Formula  Space group  System  Theory  Remark  Result  measured
cubic In₂SiF₆  Fm3̄m, cubic  -  r2SCAN+rVV10  -  E_form -2.75 eV per atom  -
triclinic RhV₄S₈  P1̄, triclinic  (0 1 1̄) face  r²SCAN  -  ΔE_ads of undissociated H₂ at the r²SCAN level -0.13 eV  -
rhombohedral NiHf₆Te₈  R3̄, rhombohedral  neutral nickel vacancy (V_Ni)  r²SCAN  -  net moment change per monovacancy (ΔM_vac) 0.00 μ_B  -
orthorhombic LaZr₂N₄  Pnma, orthorhombic  -  r²SCAN  -  mean atomic volume 13.7 Å3/atom  -
cubic Sc₂Ti₂O₇  Fd3̄m, cubic  (3 3 1) face  r²SCAN  perhaps lowered by a distortion  surface energy 0.97 J/m^2  -
cubic Ca₃SnS₄  Pm3̄m, cubic  -  r²SCAN  -  rigidity modulus 38 GPa; elastic modulus 94 GPa  -
Ag2GaAlO4  P-3m1  -  r²SCAN  -  mean atomic volume 11.5 Å3/atom  -
cubic Y2O3  Ia-3  -  r²SCAN  -  rigidity modulus 66 GPa; elastic modulus 173 GPa  shear modulus = 66.3 GPa (cubic), Young's modulus = 173 GPa